DFT results

AlGaN2 (space group R-3m) | LAK (remark: doubtful) | hole effective mass (harmonic mean over directions) 0.911 m₀
ScGaN2 (space group P3m1), +1% biaxial strain in the (0001) plane | PBEsol on HSE06 bands + spin-orbit coupling | electron mobility averaged over all directions at 300 K 622.7 cm² V⁻¹ s⁻¹ | average electron mobility in the strained plane at 300 K 778.4 cm² V⁻¹ s⁻¹ | mobility of electrons along the normal to the strained plane at T = 300 K 311.4 cm² V⁻¹ s⁻¹
ZnSe | DFT-LDA | ΔE_f -0.58 eV/atom [experimental value: formation enthalpy = -163 kJ/mol, or -0.8447 eV/atom (298 K)]
cubic BAs, under an applied pressure of 2.5 GPa | DFT (PBEsol) (remark: without LO-TO splitting) | highest-frequency Γ mode without LO–TO splitting 705 cm^-1 [experimental value: BAs (zinc blende, F-43m) at ambient pressure: highest zone-centre phonon = 698 cm⁻¹ (single crystal, 294 K, Raman spectroscopy)]
tetragonal RhCuTi2 (space group P4/mmm) | PET-OMat-S (machine-learned potential) | V/N 14.7 Å3/atom
TiNiSi (space group F-43m) | hybrid DFT (HSE06) | computed min. direct gap 1.796 eV
fcc VH2 | DFT (PBEsol) | density of electronic states g(E) within roughly 0.2 eV on either side of the Fermi level 0.458 states/eV per atom | ⟨v_F⟩ 3.475 10⁵ m/s | polycrystalline shear modulus in the Voigt-Reuss-Hill approximation 96.72 GPa | modulus of elasticity (Hill average) 248.2 GPa | single-crystal elastic constant C11 311.2 GPa | single-crystal elastic constant C12 130.4 GPa
gamma-TiAl | DFT (PBEsol) | V/N 15.8 Å3/atom
half-Heusler LuPtSb (space group F-43m) | LAK | V/N 23.6 Å3/atom
L12 Pt3Sn (space group Pm-3m), under an applied pressure of 8 GPa | DFT-LDA | density of electronic states g(E) within roughly 0.2 eV on either side of the Fermi level 0.286 states/eV per atom | ⟨v_F⟩ 3.287 10⁵ m/s | direction-averaged Drude plasma frequency 2.512 eV | orientationally averaged ρλ figure of merit 28.72 10⁻¹⁶ Ω m²
tetragonal ZnSnSb2 (space group I-42d) | DFT-LDA | V/N 30.3 Å3/atom
rhombohedral CdCSe3 (space group R-3c) | HSE06@PBE | computed E_g 0.95 eV
tetragonal GaBAs2 (space group P-4m2), +2% (001) biaxial strain, out-of-plane dimension fixed | PBEsol0 | computed min. direct gap 1.917 eV
tetragonal Ga2YN3 (space group I-4m2) | PET-OMAD-S (machine-learned potential) | ΔE_f -0.80 eV/atom
antifluorite K2Se (space group Fm-3m) | PBE+SOC | computed min. direct gap 2.283 eV
Al3PAs2 (space group I-4m2) | PET-OMAD-S (machine-learned potential) | lowest zone-centre optic mode frequency (negative when imaginary) 83.04 cm^-1 | orientation-averaged phonon thermal conductivity at 300 K 41.03 W m⁻¹ K⁻¹ | κ_L (⊥ c, 300 K) 44.80 W m⁻¹ K⁻¹ | isotopically pure lattice thermal conductivity κ_pure at 300 K, averaged over x, y and z 41.03 W m⁻¹ K⁻¹